Computed values

crystal & symmetry & system & functional & remark & result & experiment \\
\hline
fluorite CaF$_{2}$ & - & - & GW (G0W0@PBE) & - & computed smallest direct gap 10.91 eV & smallest direct gap = 11.7 eV (fluorite, single crystal, Γ15-Γ1 interband transition, above exciton peak, reflection spectra) \\
Cu3Au-type NbIr$_{3}$ & - & - & PET-OMAD-S (machine-learned potential) & - & Voigt–Reuss–Hill shear modulus 191.2 GPa; E$_{VRH}$ 474.3 GPa; single-crystal elastic constant C11 493.6 GPa; single-crystal elastic constant C12 209.5 GPa; single-crystal elastic constant C44 233.4 GPa; highest Γ-point phonon frequency of the simulation cell 190.2 cm⁻¹ & - \\
anti-CdCl2-type Cs$_{2}$O & - & - & PBEsol & - & electron effective mass m* 0.35 mₑ & - \\
Nb3MoN4 & P-6m2 & - & r2SCAN & without LO-TO splitting & highest phonon wavenumber at q = 0 (without LO–TO splitting) 662 cm⁻¹ & - \\
Ga$_{3}$N$_{2}$As & I$\bar{4}$m2 & - & PET-OMAD-S (machine-learned potential) & - & mean atomic volume 14.5 Å^3/atom & - \\
zinc-blende CdS & F-43m & -2.25% biaxial strain in the (111) plane, other dimensions held & HSE06@PBE & - & computed smallest direct gap 2.097 eV & unstrained CdS (sphalerite, F-43m): band gap = 2.4 eV \\
B$_{2}$AsSb & R3m & -3% uniaxial strain along [0001] & LDA & - & mean atomic volume 15.0 Å^3/atom & - \\
ScPd$_{2}$Sn & Fm$\bar{3}$m & on the lattice of YPd2Sn & PBEsol & - & B$_{0}$ 88 GPa & - \\
BeZnSe2 & P-4m2 & - & r2SCAN & - & E$_{mix}$ (ref. ZnSe and BeSe, both F$\bar{4}$3m) 26.27 meV atom⁻¹ & - \\
NbTa$_{2}$VC$_{4}$ & P4/mmm & - & MACE-MPA-0 (machine-learned potential) & - & lowest Γ-point phonon frequency excluding acoustic modes (imaginary reported as negative) 117.4 cm⁻¹ & - \\
fluorite-type CoSi$_{2}$ & - & - & PBEsol & - & N(E) within ~0.2 eV of E$_{F}$ 0.339 states/eV per atom; average electron speed at the Fermi level 7.552 10⁵ m/s; direction-averaged Drude plasma frequency 6.495 eV; (ρλ)_avg over directions 9.138 10⁻¹⁶ Ω m² & plasma energy = 5.8 eV (optical) \\
D022 TiAl$_{3}$ & - & at 9 GPa & r2SCAN & - & N(E) within ~0.2 eV of E$_{F}$ 0.382 states/eV per atom; average electron speed at the Fermi level 5.140 10⁵ m/s & - \\
NiAs-type IrSn & P63/mmc & -1.6% biaxial strain in the (0001) plane & LDA & - & N(E) within ~0.2 eV of E$_{F}$ 0.369 states/eV per atom; average electron speed at the Fermi level 8.370 10⁵ m/s & - \\
MoTaCN & P4/mmm & - & LDA & - & enthalpy of formation -0.61 eV/atom & - \\
ordered Ga$_{0.5}$Al$_{0.5}$N & P3m1 & +2.4% biaxial strain in the (0001) plane, other dimensions held & RPBE & - & electron effective mass m* 0.20 mₑ & - \\
zinc-blende AlP & - & +2% uniaxial strain along [111] & WC & - & computed smallest direct gap 2.895 eV & unstrained AlP (F-43m): smallest direct gap = 3.56 eV (300 K) \\
HfNbC$_{2}$ & P4/mmm & - & LDA & - & mean atomic volume 11.3 Å^3/atom & - \\
CuTiS$_{2}$ & P$\bar{3}$m1 & - & LDA (VWN) & - & N(E) within ~0.2 eV of E$_{F}$ 0.607 states/eV per atom; average electron speed at the Fermi level 3.483 10⁵ m/s & - \\
antifluorite Li$_{2}$Se & - & at 1.5 GPa & r²SCAN+D4 & - & orientationally averaged effective hole mass (harmonic average) 0.601 mₑ & - \\
geikielite (MgTiO$_{3}$) & - & - & LDA & doubtful & orientationally averaged effective hole mass (harmonic average) 2.224 mₑ & - \\
ordered BaAl$_{0.5}$Ga$_{0.5}$SiH & Cm & - & PBEsol & doubtful & electron effective mass m* 0.27 mₑ & - \\
stishovite (SiO$_{2}$) & P4$_{2}$/mnm & +2% uniaxial strain along [100], other dimensions held & PBEsol & - & strain energy E$_{s}$ 3.790 meV atom⁻¹; uniaxial stress (+ tensile, − compressive) 8.037 GPa & - \\
NaCl & - & at 2 GPa & revPBE & - & orientationally averaged effective hole mass (harmonic average) 1.240 mₑ & - \\
NiS & P6$_{3}$/mmc & on the lattice of NiSe & LDA & - & N(E) within ~0.2 eV of E$_{F}$ 0.823 states/eV per atom; average electron speed at the Fermi level 3.302 10⁵ m/s; highest spin moment of any atom 0.000 Bohr magnetons & unstrained NiS (P63/mmc): ordered moment = 1.66 μB (for Ni, 4.2 K, neutron powder diffraction) \\
VZr2N3 & I4/mmm & - & PBEsol & not the ground state & single-crystal elastic constant C13 109.8 GPa; single-crystal elastic constant C33 504.2 GPa; single-crystal elastic constant C44 103.9 GPa; highest spin moment of any atom 0.921 Bohr magnetons; direction-averaged Drude plasma frequency 5.991 eV; bare in-plane plasma frequency ω$_{p}$,ab 6.963 eV & - \\
β-KBiS$_{2}$ & - & - & PET-OMAD-S (machine-learned potential) & - & B$_{0}$ 40 GPa & - \\
WTaCSi & P3m1 & - & PBEsol & - & volumetric mass density 12.97 g cm⁻³; nearest-neighbor distance averaged over all atoms 2.297 Å; a-axis length 2.971 Å; unit-cell edge length c 6.781 Å; average of the 3 shortest interatomic distances from the Ta site 2.254 Å & - \\
LiBeAs & P4/nmm & - & PET-OMAD-S (machine-learned potential) & - & B$_{0}$ 54 GPa & - \\
tetragonal LaC2 & I4/mmm & at 8 GPa & PBEsol & - & basal-plane ρλ 13.22 10⁻¹⁶ Ω m²; c-axis resistivity–mean free path product 9.278 10⁻¹⁶ Ω m² & - \\
ordered Ta$_{0.75}$Nb$_{0.25}$C & Pm$\bar{3}$m & - & PET-MAD-S 1.6 (machine-learned potential) & - & B$_{0}$ 252 GPa & - \\
fluorite-type SrCl2 & Fm-3m & +1% biaxial strain in the (110) plane, other dimensions held & PBEsol & - & nearest-neighbor distance averaged over all atoms 3.007 Å; smallest first-neighbour distance of chlorine 3.007 Å; longest center-to-vertex distance in the Cl coordination polyhedron 3.021 Å & - \\
vacancy-ordered double perovskite Cs$_{2}$SnCl$_{6}$ & - & +0.5% biaxial strain in the (001) plane & PBEsol & - & strain energy E$_{s}$ 0.017 meV atom⁻¹; average in-plane stress (tensile positive) 0.086 GPa & - \\